Calculations on Cd2ZnSe3 (space group Imm2) with r2SCAN+rVV10 yield a lattice thermal conductivity κa at 300 K from r2SCAN BTE calculations of 5.55 W m-1 K-1, a r2SCAN lattice thermal conductivity κL in the b direction at 300 K from the phonon Boltzmann equation of 4.81 W m-1 K-1, a lattice contribution to the c-axis thermal conductivity at 300 K from Boltzmann transport theory at the r2SCAN level of 5.06 W m-1 K-1, a phonon MFP at 50% of cumulative κL at 300 K from the Boltzmann transport equation with r2SCAN of 128.8 nm, a directionally averaged lattice thermal conductivity κl at 300 K for a monoisotopic composition (Peierls–Boltzmann equation, r2SCAN) of 5.22 W m-1 K-1 and a fractional four-phonon contribution to the inverse lifetime of heat-carrying phonons at 300 K from Boltzmann transport theory at the r2SCAN level of 23.8 %. Experiment gives Cd2ZnSe3 (alloy, P63mc) a thermal conductivity of 2.449 W/(m K) (295 K, photopyroelectric diffusivity and effusivity). With r2SCAN, we obtain for monoclinic CdCu₂SiSe₂S₂ (space group C2, No. 5) a lattice thermal conductivity κa at 300 K from r2SCAN BTE calculations of 3.03 W m-1 K-1, a r2SCAN lattice thermal conductivity κL in the b direction at 300 K from the phonon Boltzmann equation of 3.41 W m-1 K-1, a lattice contribution to the c-axis thermal conductivity at 300 K from Boltzmann transport theory at the r2SCAN level of 3.51 W m-1 K-1, a phonon MFP at 50% of cumulative κL at 300 K from the Boltzmann transport equation with r2SCAN of 125.2 nm, a directionally averaged lattice thermal conductivity κl at 300 K for a monoisotopic composition (Peierls–Boltzmann equation, r2SCAN) of 3.31 W m-1 K-1 and a fractional four-phonon contribution to the inverse lifetime of heat-carrying phonons at 300 K from Boltzmann transport theory at the r2SCAN level of 15.0 %. Calculations on tetragonal ZnAg₂SiTe₄ (space group I4̄, No. 82) with r2SCAN+rVV10 yield a lattice thermal conductivity κa at 300 K from r2SCAN BTE calculations of 1.15 W m-1 K-1, a r2SCAN lattice thermal conductivity κL in the b direction at 300 K from the phonon Boltzmann equation of 1.15 W m-1 K-1, a lattice contribution to the c-axis thermal conductivity at 300 K from Boltzmann transport theory at the r2SCAN level of 1.00 W m-1 K-1, a phonon MFP at 50% of cumulative κL at 300 K from the Boltzmann transport equation with r2SCAN of 38.8 nm, a directionally averaged lattice thermal conductivity κl at 300 K for a monoisotopic composition (Peierls–Boltzmann equation, r2SCAN) of 1.11 W m-1 K-1 and a fractional four-phonon contribution to the inverse lifetime of heat-carrying phonons at 300 K from Boltzmann transport theory at the r2SCAN level of 26.7 %. With r2SCAN, we obtain for Cu2CdGeSe3S (space group Cm) a lattice thermal conductivity κa at 300 K from r2SCAN BTE calculations of 4.37 W m-1 K-1, a r2SCAN lattice thermal conductivity κL in the b direction at 300 K from the phonon Boltzmann equation of 3.92 W m-1 K-1, a lattice contribution to the c-axis thermal conductivity at 300 K from Boltzmann transport theory at the r2SCAN level of 4.08 W m-1 K-1, a phonon MFP at 50% of cumulative κL at 300 K from the Boltzmann transport equation with r2SCAN of 165.8 nm, a directionally averaged lattice thermal conductivity κl at 300 K for a monoisotopic composition (Peierls–Boltzmann equation, r2SCAN) of 4.01 W m-1 K-1 and a fractional four-phonon contribution to the inverse lifetime of heat-carrying phonons at 300 K from Boltzmann transport theory at the r2SCAN level of 15.2 %. With r2SCAN+rVV10, we obtain for tetragonal Ca₂Sr₂Sb₂O (space group I4/mmm, No. 139) a lattice thermal conductivity κa at 300 K from r2SCAN BTE calculations of 5.77 W m-1 K-1, a r2SCAN lattice thermal conductivity κL in the b direction at 300 K from the phonon Boltzmann equation of 5.77 W m-1 K-1, a lattice contribution to the c-axis thermal conductivity at 300 K from Boltzmann transport theory at the r2SCAN level of 2.05 W m-1 K-1, a phonon MFP at 50% of cumulative κL at 300 K from the Boltzmann transport equation with r2SCAN of 27.4 nm, a directionally averaged lattice thermal conductivity κl at 300 K for a monoisotopic composition (Peierls–Boltzmann equation, r2SCAN) of 4.57 W m-1 K-1 and a fractional four-phonon contribution to the inverse lifetime of heat-carrying phonons at 300 K from Boltzmann transport theory at the r2SCAN level of 16.3 %. With r2SCAN, we obtain for tetragonal In₅CuSe₄S₄ (space group P4̄2m, No. 111) a lattice thermal conductivity κa at 300 K from r2SCAN BTE calculations of 4.45 W m-1 K-1, a r2SCAN lattice thermal conductivity κL in the b direction at 300 K from the phonon Boltzmann equation of 4.45 W m-1 K-1, a lattice contribution to the c-axis thermal conductivity at 300 K from Boltzmann transport theory at the r2SCAN level of 3.47 W m-1 K-1, a phonon MFP at 50% of cumulative κL at 300 K from the Boltzmann transport equation with r2SCAN of 72.9 nm, a directionally averaged lattice thermal conductivity κl at 300 K for a monoisotopic composition (Peierls–Boltzmann equation, r2SCAN) of 4.16 W m-1 K-1 and a fractional four-phonon contribution to the inverse lifetime of heat-carrying phonons at 300 K from Boltzmann transport theory at the r2SCAN level of 17.7 %. Calculations on rhombohedral Bi₂SrTe₄ (space group R3̄m, No. 166) with r2SCAN+rVV10 yield a lattice thermal conductivity κa at 300 K from r2SCAN BTE calculations of 2.38 W m-1 K-1, a r2SCAN lattice thermal conductivity κL in the b direction at 300 K from the phonon Boltzmann equation of 2.38 W m-1 K-1, a lattice contribution to the c-axis thermal conductivity at 300 K from Boltzmann transport theory at the r2SCAN level of 0.82 W m-1 K-1, a phonon MFP at 50% of cumulative κL at 300 K from the Boltzmann transport equation with r2SCAN of 28.9 nm, a directionally averaged lattice thermal conductivity κl at 300 K for a monoisotopic composition (Peierls–Boltzmann equation, r2SCAN) of 1.87 W m-1 K-1 and a fractional four-phonon contribution to the inverse lifetime of heat-carrying phonons at 300 K from Boltzmann transport theory at the r2SCAN level of 8.1 %. Calculations on orthorhombic CuNa₃Te₂ (space group Pnma, No. 62) with r2SCAN+rVV10 yield a lattice thermal conductivity κa at 300 K from r2SCAN BTE calculations of 0.78 W m-1 K-1, a r2SCAN lattice thermal conductivity κL in the b direction at 300 K from the phonon Boltzmann equation of 1.35 W m-1 K-1, a lattice contribution to the c-axis thermal conductivity at 300 K from Boltzmann transport theory at the r2SCAN level of 0.56 W m-1 K-1, a phonon MFP at 50% of cumulative κL at 300 K from the Boltzmann transport equation with r2SCAN of 10.9 nm, a directionally averaged lattice thermal conductivity κl at 300 K for a monoisotopic composition (Peierls–Boltzmann equation, r2SCAN) of 0.90 W m-1 K-1 and a fractional four-phonon contribution to the inverse lifetime of heat-carrying phonons at 300 K from Boltzmann transport theory at the r2SCAN level of 11.0 %. With r2SCAN+rVV10, we obtain for trigonal Ge₂Te₃ (space group P3̄1m, No. 162) (remark: without scattering by electrons) a lattice thermal conductivity κa at 300 K from r2SCAN BTE calculations of 2.40 W m-1 K-1, a r2SCAN lattice thermal conductivity κL in the b direction at 300 K from the phonon Boltzmann equation of 2.40 W m-1 K-1, a lattice contribution to the c-axis thermal conductivity at 300 K from Boltzmann transport theory at the r2SCAN level of 0.95 W m-1 K-1 and a lattice thermal conductivity along the most conductive direction at 300 K (BTE, r2SCAN) of 2.40 W m-1 K-1. With r2SCAN, we obtain for orthorhombic Nd₃NTe₃ (space group Pnma, No. 62) a lattice thermal conductivity κa at 300 K from r2SCAN BTE calculations of 0.92 W m-1 K-1, a r2SCAN lattice thermal conductivity κL in the b direction at 300 K from the phonon Boltzmann equation of 2.18 W m-1 K-1, a lattice contribution to the c-axis thermal conductivity at 300 K from Boltzmann transport theory at the r2SCAN level of 0.90 W m-1 K-1, a phonon MFP at 50% of cumulative κL at 300 K from the Boltzmann transport equation with r2SCAN of 17.4 nm, a directionally averaged lattice thermal conductivity κl at 300 K for a monoisotopic composition (Peierls–Boltzmann equation, r2SCAN) of 1.35 W m-1 K-1 and a fractional four-phonon contribution to the inverse lifetime of heat-carrying phonons at 300 K from Boltzmann transport theory at the r2SCAN level of 5.2 %. With r2SCAN, we obtain for cubic ZnBaLiKF₆ (space group F4̄3m, No. 216) a lattice thermal conductivity κa at 300 K from r2SCAN BTE calculations of 1.87 W m-1 K-1, a r2SCAN lattice thermal conductivity κL in the b direction at 300 K from the phonon Boltzmann equation of 1.87 W m-1 K-1, a lattice contribution to the c-axis thermal conductivity at 300 K from Boltzmann transport theory at the r2SCAN level of 1.87 W m-1 K-1, a phonon MFP at 50% of cumulative κL at 300 K from the Boltzmann transport equation with r2SCAN of 6.7 nm, a directionally averaged lattice thermal conductivity κl at 300 K for a monoisotopic composition (Peierls–Boltzmann equation, r2SCAN) of 1.88 W m-1 K-1 and a fractional four-phonon contribution to the inverse lifetime of heat-carrying phonons at 300 K from Boltzmann transport theory at the r2SCAN level of 16.0 %. Calculations on monoclinic Ga₂SrAs₂ (space group P2/m, No. 10) with r2SCAN yield a lattice thermal conductivity κa at 300 K from r2SCAN BTE calculations of 4.35 W m-1 K-1, a r2SCAN lattice thermal conductivity κL in the b direction at 300 K from the phonon Boltzmann equation of 5.78 W m-1 K-1, a lattice contribution to the c-axis thermal conductivity at 300 K from Boltzmann transport theory at the r2SCAN level of 3.88 W m-1 K-1, a phonon MFP at 50% of cumulative κL at 300 K from the Boltzmann transport equation with r2SCAN of 36.3 nm, a directionally averaged lattice thermal conductivity κl at 300 K for a monoisotopic composition (Peierls–Boltzmann equation, r2SCAN) of 4.73 W m-1 K-1 and a fractional four-phonon contribution to the inverse lifetime of heat-carrying phonons at 300 K from Boltzmann transport theory at the r2SCAN level of 5.2 %. With r2SCAN+rVV10, we obtain for MgS (space group F-43m) a lattice thermal conductivity κa at 300 K from r2SCAN BTE calculations of 41.91 W m-1 K-1, a r2SCAN lattice thermal conductivity κL in the b direction at 300 K from the phonon Boltzmann equation of 41.91 W m-1 K-1, a lattice contribution to the c-axis thermal conductivity at 300 K from Boltzmann transport theory at the r2SCAN level of 41.91 W m-1 K-1, a phonon MFP at 50% of cumulative κL at 300 K from the Boltzmann transport equation with r2SCAN of 61.8 nm, a directionally averaged lattice thermal conductivity κl at 300 K for a monoisotopic composition (Peierls–Boltzmann equation, r2SCAN) of 44.27 W m-1 K-1 and a fractional four-phonon contribution to the inverse lifetime of heat-carrying phonons at 300 K from Boltzmann transport theory at the r2SCAN level of 12.0 %. With r2SCAN, we obtain for orthorhombic Ti₂ZrN₄ (space group Cmcm, No. 63) (remark: without scattering by electrons; metallic, and in good metals electrons carry most of the heat; the lattice part leaves out scattering by electrons, so may be too high) a lattice thermal conductivity κa at 300 K from r2SCAN BTE calculations of 13.42 W m-1 K-1, a r2SCAN lattice thermal conductivity κL in the b direction at 300 K from the phonon Boltzmann equation of 5.86 W m-1 K-1, a lattice contribution to the c-axis thermal conductivity at 300 K from Boltzmann transport theory at the r2SCAN level of 5.51 W m-1 K-1, a directionally averaged lattice thermal conductivity κl at 300 K for a monoisotopic composition (Peierls–Boltzmann equation, r2SCAN) of 8.34 W m-1 K-1 and a lattice thermal conductivity along the most conductive direction at 300 K (BTE, r2SCAN) of 13.42 W m-1 K-1. With r2SCAN, we obtain for chalcopyrite GaCuTe₂ (space group I4̄2d, No. 122) a lattice thermal conductivity κa at 300 K from r2SCAN BTE calculations of 11.82 W m-1 K-1, a r2SCAN lattice thermal conductivity κL in the b direction at 300 K from the phonon Boltzmann equation of 11.82 W m-1 K-1, a lattice contribution to the c-axis thermal conductivity at 300 K from Boltzmann transport theory at the r2SCAN level of 11.86 W m-1 K-1, a phonon MFP at 50% of cumulative κL at 300 K from the Boltzmann transport equation with r2SCAN of 170.9 nm, a directionally averaged lattice thermal conductivity κl at 300 K for a monoisotopic composition (Peierls–Boltzmann equation, r2SCAN) of 12.07 W m-1 K-1 and a fractional four-phonon contribution to the inverse lifetime of heat-carrying phonons at 300 K from Boltzmann transport theory at the r2SCAN level of 14.9 %. Experiment gives GaCuTe2 (I-42d) a thermal conductivity of 0.064 W/(cm K) (chalcopyrite) and a thermal conductivity of 8 W/(m K) (polycrystal, 295 K, laser flash with Dulong-Petit heat capacity). Calculations on tetragonal Al₂SbP (space group I4̄2d, No. 122) with r2SCAN+rVV10 yield a lattice thermal conductivity κa at 300 K from r2SCAN BTE calculations of 32.64 W m-1 K-1, a r2SCAN lattice thermal conductivity κL in the b direction at 300 K from the phonon Boltzmann equation of 32.64 W m-1 K-1, a lattice contribution to the c-axis thermal conductivity at 300 K from Boltzmann transport theory at the r2SCAN level of 30.09 W m-1 K-1, a phonon MFP at 50% of cumulative κL at 300 K from the Boltzmann transport equation with r2SCAN of 536.8 nm, a directionally averaged lattice thermal conductivity κl at 300 K for a monoisotopic composition (Peierls–Boltzmann equation, r2SCAN) of 32.17 W m-1 K-1 and a fractional four-phonon contribution to the inverse lifetime of heat-carrying phonons at 300 K from Boltzmann transport theory at the r2SCAN level of 7.5 %. Calculations on hexagonal Sr₃SbBO₃ (space group P6₃/mmc, No. 194) with r2SCAN+rVV10 yield a lattice thermal conductivity κa at 300 K from r2SCAN BTE calculations of 3.34 W m-1 K-1, a r2SCAN lattice thermal conductivity κL in the b direction at 300 K from the phonon Boltzmann equation of 3.34 W m-1 K-1, a lattice contribution to the c-axis thermal conductivity at 300 K from Boltzmann transport theory at the r2SCAN level of 3.18 W m-1 K-1, a phonon MFP at 50% of cumulative κL at 300 K from the Boltzmann transport equation with r2SCAN of 28.3 nm, a directionally averaged lattice thermal conductivity κl at 300 K for a monoisotopic composition (Peierls–Boltzmann equation, r2SCAN) of 3.36 W m-1 K-1 and a fractional four-phonon contribution to the inverse lifetime of heat-carrying phonons at 300 K from Boltzmann transport theory at the r2SCAN level of 7.4 %. Calculations on AgZn2AlTe4 (space group I-42m) with r2SCAN+rVV10 yield a lattice thermal conductivity κa at 300 K from r2SCAN BTE calculations of 4.67 W m-1 K-1, a r2SCAN lattice thermal conductivity κL in the b direction at 300 K from the phonon Boltzmann equation of 4.67 W m-1 K-1, a lattice contribution to the c-axis thermal conductivity at 300 K from Boltzmann transport theory at the r2SCAN level of 4.08 W m-1 K-1, a phonon MFP at 50% of cumulative κL at 300 K from the Boltzmann transport equation with r2SCAN of 139.6 nm, a directionally averaged lattice thermal conductivity κl at 300 K for a monoisotopic composition (Peierls–Boltzmann equation, r2SCAN) of 4.53 W m-1 K-1 and a fractional four-phonon contribution to the inverse lifetime of heat-carrying phonons at 300 K from Boltzmann transport theory at the r2SCAN level of 21.7 %. Calculations on wurtzite-stannite CdCu₂GeS₄ (space group Pmn2₁, No. 31) with r2SCAN+rVV10 yield a lattice thermal conductivity κa at 300 K from r2SCAN BTE calculations of 4.93 W m-1 K-1, a r2SCAN lattice thermal conductivity κL in the b direction at 300 K from the phonon Boltzmann equation of 3.59 W m-1 K-1, a lattice contribution to the c-axis thermal conductivity at 300 K from Boltzmann transport theory at the r2SCAN level of 4.57 W m-1 K-1, a phonon MFP at 50% of cumulative κL at 300 K from the Boltzmann transport equation with r2SCAN of 137.0 nm, a directionally averaged lattice thermal conductivity κl at 300 K for a monoisotopic composition (Peierls–Boltzmann equation, r2SCAN) of 4.42 W m-1 K-1 and a fractional four-phonon contribution to the inverse lifetime of heat-carrying phonons at 300 K from Boltzmann transport theory at the r2SCAN level of 18.0 %. With r2SCAN+rVV10, we obtain for monoclinic Ge₂TeSe₂ (space group Cc, No. 9) a lattice thermal conductivity κa at 300 K from r2SCAN BTE calculations of 0.44 W m-1 K-1, a r2SCAN lattice thermal conductivity κL in the b direction at 300 K from the phonon Boltzmann equation of 0.43 W m-1 K-1, a lattice contribution to the c-axis thermal conductivity at 300 K from Boltzmann transport theory at the r2SCAN level of 0.42 W m-1 K-1, a phonon MFP at 50% of cumulative κL at 300 K from the Boltzmann transport equation with r2SCAN of 8.8 nm, a directionally averaged lattice thermal conductivity κl at 300 K for a monoisotopic composition (Peierls–Boltzmann equation, r2SCAN) of 0.43 W m-1 K-1 and a fractional four-phonon contribution to the inverse lifetime of heat-carrying phonons at 300 K from Boltzmann transport theory at the r2SCAN level of 19.5 %. With r2SCAN+rVV10, we obtain for tetragonal AlMg₂AgSe₄ (space group I4̄2m, No. 121) a lattice thermal conductivity κa at 300 K from r2SCAN BTE calculations of 2.59 W m-1 K-1, a r2SCAN lattice thermal conductivity κL in the b direction at 300 K from the phonon Boltzmann equation of 2.59 W m-1 K-1, a lattice contribution to the c-axis thermal conductivity at 300 K from Boltzmann transport theory at the r2SCAN level of 2.49 W m-1 K-1, a phonon MFP at 50% of cumulative κL at 300 K from the Boltzmann transport equation with r2SCAN of 58.2 nm, a directionally averaged lattice thermal conductivity κl at 300 K for a monoisotopic composition (Peierls–Boltzmann equation, r2SCAN) of 2.59 W m-1 K-1 and a fractional four-phonon contribution to the inverse lifetime of heat-carrying phonons at 300 K from Boltzmann transport theory at the r2SCAN level of 26.0 %. With r2SCAN, we obtain for FeB2 (space group Pnma) a lattice thermal conductivity κa at 300 K from r2SCAN BTE calculations of 50.64 W m-1 K-1, a r2SCAN lattice thermal conductivity κL in the b direction at 300 K from the phonon Boltzmann equation of 57.04 W m-1 K-1, a lattice contribution to the c-axis thermal conductivity at 300 K from Boltzmann transport theory at the r2SCAN level of 51.64 W m-1 K-1, a phonon MFP at 50% of cumulative κL at 300 K from the Boltzmann transport equation with r2SCAN of 79.8 nm, a directionally averaged lattice thermal conductivity κl at 300 K for a monoisotopic composition (Peierls–Boltzmann equation, r2SCAN) of 55.89 W m-1 K-1 and a fractional four-phonon contribution to the inverse lifetime of heat-carrying phonons at 300 K from Boltzmann transport theory at the r2SCAN level of 2.2 %. Calculations on defect chalcopyrite Al₂HgTe₄ with r2SCAN+rVV10 yield a lattice thermal conductivity κa at 300 K from r2SCAN BTE calculations of 1.92 W m-1 K-1, a r2SCAN lattice thermal conductivity κL in the b direction at 300 K from the phonon Boltzmann equation of 1.92 W m-1 K-1, a lattice contribution to the c-axis thermal conductivity at 300 K from Boltzmann transport theory at the r2SCAN level of 1.83 W m-1 K-1, a phonon MFP at 50% of cumulative κL at 300 K from the Boltzmann transport equation with r2SCAN of 82.8 nm, a directionally averaged lattice thermal conductivity κl at 300 K for a monoisotopic composition (Peierls–Boltzmann equation, r2SCAN) of 1.91 W m-1 K-1 and a fractional four-phonon contribution to the inverse lifetime of heat-carrying phonons at 300 K from Boltzmann transport theory at the r2SCAN level of 13.3 %. Calculations on Y2Si2O7 (space group P21/m) with r2SCAN yield a lattice thermal conductivity κa at 300 K from r2SCAN BTE calculations of 7.11 W m-1 K-1, a r2SCAN lattice thermal conductivity κL in the b direction at 300 K from the phonon Boltzmann equation of 8.05 W m-1 K-1, a lattice contribution to the c-axis thermal conductivity at 300 K from Boltzmann transport theory at the r2SCAN level of 7.22 W m-1 K-1, a phonon MFP at 50% of cumulative κL at 300 K from the Boltzmann transport equation with r2SCAN of 53.9 nm, a directionally averaged lattice thermal conductivity κl at 300 K for a monoisotopic composition (Peierls–Boltzmann equation, r2SCAN) of 7.45 W m-1 K-1 and a fractional four-phonon contribution to the inverse lifetime of heat-carrying phonons at 300 K from Boltzmann transport theory at the r2SCAN level of 3.5 %. Measurements on Y2Si2O7 (C2/m) find a thermal conductivity of 5.4 W/(m K) (295 K) and a thermal conductivity of 6.3 W/(m K) (polycrystal, 295 K, steady-state thermoreflectance).